Computed values

Task: estimate the HSE06+D3(BJ) result for neutral H_i in bromine monochloride (Cmcm) (32-site supercell).
Answer: computed largest gap near EF 1.403 eV, computed E_gap (HOMO-LUMO) 0.728 eV, total spin magnetic moment of the cell 1 μB and largest on-site spin moment 0.242 μB

Task: estimate the r²SCAN+D3(BJ) result for Se_Cl (site 3 of 6) in ferric chloride (P1) (1/24 substitution).
Answer: computed largest gap near EF 0.984 eV and computed E_gap (HOMO-LUMO) 0.984 eV

Q: What does DFT-HSE06 give for neutral Sn_Si (site 5 of 5) in ordered Si0.5Ge0.1Sn0.4 (Imm2) (30-site supercell)?
A: The computed largest gap near EF is 0.608 eV and the computed E_gap (HOMO-LUMO) is 0.608 eV.

Task: estimate the r²SCAN0 result for MgSiO3 post-perovskite (Cmcm).
Answer: computed largest gap near EF 8.437 eV and computed E_gap (HOMO-LUMO) 8.437 eV
In experiments on MgSiO3 (enstatite, Pbca), the band gap is 8.8 eV (300 K, normal-incidence specular reflectance).

Q: What does DFT-HSE06 give for a neutral Tl interstitial in AgTlS (Pnma) (24-atom cell)?
A: The computed largest gap near EF is 0.783 eV and the computed E_gap (HOMO-LUMO) is 0.000 eV.

Q: What does r²SCAN+D4 give for neutral Vac_N (next to 4 Al) in GaAl2N3 (P31m) (36-site supercell)?
A: The computed largest gap near EF is 2.867 eV and the computed E_gap (HOMO-LUMO) is 0.000 eV.
As measured, GaAl2N3 (alloy, P63mc) has a band gap of 4.87 eV (film, optical transmittance and reflectance).

Task: estimate the DFT-HSE06 result for W_Sb in SnSb2Te4 (R-3m) (1/8 substitution).
Answer: computed largest gap near EF 0.377 eV, computed E_gap (HOMO-LUMO) 0.377 eV, total spin magnetic moment of the cell 3 μB and largest on-site spin moment 2.143 μB

Task: estimate the DFT (LDA) result for Se_I in a sheet of strontium hydride iodide (1/8 substitution).
Answer: computed largest gap near EF 3.193 eV and computed E_gap (HOMO-LUMO) 0.260 eV

Q: What does rMS-RPBEl give for double perovskite strontium aluminum niobate?
A: The computed largest gap near EF is 3.266 eV and the computed E_gap (HOMO-LUMO) is 3.266 eV.

Task: estimate the TPSS result for Pd_In in indium(III) sulfide (R-3c) (1/12 substitution).
Answer: computed largest gap near EF 0.742 eV and computed E_gap (HOMO-LUMO) 0.000 eV
When undoped In2S3 (β, I41/amd) is measured, the band gap is 2.1 eV (indirect).

Q: What does r²SCAN0 give for neutral Se_Sn (site 2 of 4) in Sn4GeS4Se6 (P3m1) (45-site supercell)?
A: The computed largest gap near EF is 1.622 eV and the computed E_gap (HOMO-LUMO) is 1.622 eV.

Task: estimate the DFT-HSE06 result for Hg3S2F2 (I213).
Answer: computed largest gap near EF 3.179 eV and computed E_gap (HOMO-LUMO) 3.179 eV

Task: estimate the HSEsol result for Bi_Se in cinnabar-type mercury selenide (1/12 substitution).
Answer: computed largest gap near EF 0.364 eV, computed E_gap (HOMO-LUMO) 0.364 eV, total spin magnetic moment of the cell 0.982 μB and largest on-site spin moment 0.307 μB
Measurements on undoped HgSe (F-43m) find a band gap of 0.0 eV (zero-gap material).

Task: estimate the DFT-HSE06 result for Bi_Se (site 1 of 2) in Cu3PSSe3 (Cm) (1/12 substitution).
Answer: computed largest gap near EF 0.245 eV and computed E_gap (HOMO-LUMO) 0.000 eV

Task: estimate the HSE06+D3(BJ) result for neutral Se_S (site 3 of 7) in HfZr3S7Se (P3m1) (36-site supercell).
Answer: computed largest gap near EF 1.208 eV and computed E_gap (HOMO-LUMO) 1.208 eV

Q: What does DFT-HSE06 give for Sn_Al (next to 2 As and 2 Se) in CuAl3As2Se2 (P-4m2) (1/12 substitution)?
A: The computed largest gap near EF is 0.781 eV and the computed E_gap (HOMO-LUMO) is 0.000 eV.

Task: estimate the DFT-PBEsol result for Co substituting for Au (site 2 of 2) in CsAuF4 (C2/m) (1 in 4) (remark: doubtful: it relaxed to a cell whose proportions differ from the given one's by over 8%).
Answer: computed largest gap near EF 0.828 eV and computed E_gap (HOMO-LUMO) 0.280 eV

Task: estimate the DFT-HSE06 result for neutral F_i in CoPbO6At (P312) (27-site supercell) (remark: doubtful: the moment doesn't fit the electron count, so bands are partly filled on this k-mesh).
Answer: computed largest gap near EF 1.272 eV, computed E_gap (HOMO-LUMO) 0.000 eV, total spin magnetic moment of the cell 0.750 μB and largest on-site spin moment 0.057 μB

Task: estimate the rev-vdW-DF2 result for a sheet of GeP.
Answer: computed largest gap near EF 1.446 eV and computed E_gap (HOMO-LUMO) 1.446 eV

Q: What does r²SCAN+SOC give for neutral Vac_Bi in Mg2RhBiO6 (R3) (40-site supercell)?
A: The computed largest gap near EF is 0.301 eV and the computed E_gap (HOMO-LUMO) is 0.000 eV.

Q: What does DFT-HSE06 give for neutral O_i in Sc3Al3WO12 (R3) (38-site supercell)?
A: The computed largest gap near EF is 1.982 eV, the computed E_gap (HOMO-LUMO) is 0.227 eV, the total spin magnetic moment of the cell is 2 μB and the largest on-site spin moment is 0.760 μB.

Task: estimate the r²SCAN+D3(BJ) result for a neutral Al vacancy (site 1 of 2) in In3Ga3Al2P8 (Pmm2) (64-atom cell).
Answer: computed largest gap near EF 1.514 eV and computed E_gap (HOMO-LUMO) 0.000 eV

Q: What does HISS give for Zn_Ag in AgC2N2H4S (P-1) (1/6 substitution)?
A: The computed largest gap near EF is 2.790 eV, the computed E_gap (HOMO-LUMO) is 1.507 eV, the total spin magnetic moment of the cell is 1 μB and the largest on-site spin moment is 0.112 μB.

Task: estimate the DFT-HSE06 result for Br_S in CuAu-ordered copper indium sulfide (1/16 substitution).
Answer: computed largest gap near EF 1.006 eV and computed E_gap (HOMO-LUMO) 0.000 eV
As measured, undoped CuInS2 (chalcopyrite, I-42d) has a band gap of 1.53 eV (300 K).